Calculated properties

GdRh (Pm-3m) was studied in DFT (r2SCAN), where its Gd spin magnetic moment m_s equals 7.08 Bohr magnetons and its Rh spin magnetic moment m_s equals 0.35 Bohr magnetons.

Within vdW-DF-cx, GdN (Fm-3m) is found to have a Gd spin magnetic moment m_s of 6.86 Bohr magnetons. Experiment gives GdN (Fm-3m) an ordered moment of 7 μB (film, 79.4 nm, for Gd, SQUID saturation magnetisation).